| compound | space group | case | method | remark | result | experiment |
|---|---|---|---|---|---|---|
| baddeleyite-type HfO2 | - | (001) slab, d_slab = 10.6 Å | DFT (PBE) | - | electron affinity χ 2.9 eV | HfO2 (phase not stated): electron affinity = 2.5 eV |
| W2MoS3Se3 | Cm | - | optB86b-vdW | doubtful: it includes the strain energy of another functional's geometry | formation energy -0.8 eV/atom | - |
| BiSbSe2Te | Cm | P substituting for Se (site 1 of 4), 1 in 12 | rev-vdW-DF2 | - | substitutional energy 1.3 eV | - |
| cubic BaNbO3 | - | neutral V_Ba, 40-atom supercell, referenced to the pure elements | DFT (PBEsol) | doubtful | formation enthalpy 2.6 eV | - |
| ordered Ge0.8Si0.2 | R-3m | P_Si, substituted fraction x = 1/14 | WC | doubtful: it includes the strain energy of another functional's geometry | substitutional energy 0.4 eV | - |
| Ca4P2O | I4/mmm | (100) slab, d_slab = 11.3 Å | DFT (PBEsol) | - | calculated direct gap Eg,dir 0.203 eV | - |
| hexagonal Na3Sb | P63/mmc | - | r2SCAN meta-GGA | - | cell volume per atom 29 Å³/atom | volume = 29.48 Å³/atom (diffraction) |
| FeNiB2 | Pmn21 | (010) slab, d_slab = 5.1 Å | DFT (PBEsol) | doubtful | avg. NN distance rNN 1.916 Å; separation of the film's two opposite outermost atomic planes 3.955 Å; shortest interatomic distance 1.811 Å | - |
| Sr2CN2Cl2 | C2/m | S_N, dopant: S, 12.5% | PBE0@PBE | doubtful | calculated max. energy gap near EF 2.798 eV | - |
| LiNiAl2 | Fm-3m | (110) surface, 8.3 Å film | DFT (PBE) | - | N(E) within ~0.2 eV of EF 0.391 states/eV per atom | - |
| NiFe | Fmmm | neutral V_Ni (next to 7 Fe and 5 Ni), Ni-rich environment, 32 atoms per supercell | DFT (PBEsol) | - | formation enthalpy 1.9 eV | - |
| NaBiS2 | R-3m | - | revPBE+D3(BJ) | doubtful: it includes the strain energy of another functional's geometry | formation energy -1.0 eV/atom | - |
| CdFeCoSb2P6O24 | R3 | - | DFT (PBE) | - | max. atomic spin moment ms 4.071 μ_B | - |
| Hf2Sn2S3Se5 | Cm | free-standing 2D crystal, layer number N = 1 | PBE+D3(BJ) | - | formation energy -0.8 eV/atom | - |
| Ta5Sb3As | Cm | - | PET-OMAD-S (machine-learned potential) | - | shear sound speed (polycrystalline) 2.309 km s⁻¹; Debye temperature (elastic) 282.1 K | - |
| Y4CaCdSe8 | F-43m | - | DFT (PBE) | - | electron effective mass m* 0.28 m_0 | - |
| WMoC | Pna21 | (010) slab, d_slab = 9.1 Å | r2SCAN meta-GGA | - | N(E) within ~0.2 eV of EF 0.548 states/eV per atom | - |
| 2H epsilon-GaSe | - | free-standing 2D crystal, layer number N = 1 | HSE06@PBE | - | calculated direct gap Eg,dir 2.954 eV | bulk GaSe (ε, P-6m2): smallest direct gap = 2.13 eV (single crystal, 4.2 K, magneto-optical absorption) |
| cotunnite (PbCl2) | Pnma | neutral V_Cl (4-fold site), Cl-rich environment, 24 atoms per supercell | PW91 | doubtful: it includes the strain energy of another functional's geometry | formation enthalpy 2.9 eV | - |
| Sr2CuO3 | Immm | (010) surface, 6.0 Å film | DFT (PBEsol) | - | N(E) within ~0.2 eV of EF 0.375 states/eV per atom | - |
| thortveitite (Sc2Si2O7) | C2/m | - | DFT-LDA | - | relative permittivity εr (electronic contribution, averaged over directions) 3.598 | - |
| AlSi2TaO8 | I-4m2 | - | DFT-LDA | - | cell volume per atom 10 Å³/atom | - |
| TlYS2 | R-3m | (11-20) slab, d_slab = 7.9 Å | HSE06@PBE | - | valence band maximum below the vacuum level 5.2 eV | - |
| FeCo3 | Pm-3m | (111) slab, d_slab = 4.0 Å | DFT (PBEsol) | - | surface energy 2.5 J/m^2 | - |
| Ge5Si2C | P3m1 | (11-20) surface, 7.5 Å film | PET-OMAD-S (machine-learned potential) | - | surface energy 0.9 J/m^2 | - |
| Li2ZrTeO6 | R3 | neutral V_Te, 40-atom host supercell | DFT (PBEsol) | - | total spin moment ms of the cell 6.001 μ_B; max. atomic spin moment ms 0.687 μ_B | - |
| Ce2O3 | - | (0001) film, about 12 Å thick, with Se for the outermost O | DFT (PBEsol) | - | magnetization M 0.3 Bohr magnetons per atom | - |
| Pt2Bi3Sb | R-3 | Pb_Sb, substituted fraction x = 1/4 | DFT (PBE) | doubtful: it includes the strain energy of another functional's geometry | substitutional energy 0.5 eV | - |
| Li2AgPb | F-43m | (110) slab, d_slab = 7.0 Å | PET-MAD-S 1.6 (machine-learned potential) | - | surface energy 0.6 J/m^2 | - |
| ordered Ta0.875Nb0.125 | Im-3m | - | DFT (PBE) | - | lattice parameter a 6.636 Å | - |
| CdZnSeTe | P1 | Cu substituting for Zn (next to 1 Se and 3 Te), 1 in 6 | DFT (PBEsol) | - | substitutional energy 1.0 eV | - |
| ScCoTeSe | P3m1 | (11-20) slab, d_slab = 7.4 Å | PET-OMat-S (machine-learned potential) | - | surface energy 0.5 J/m^2 | - |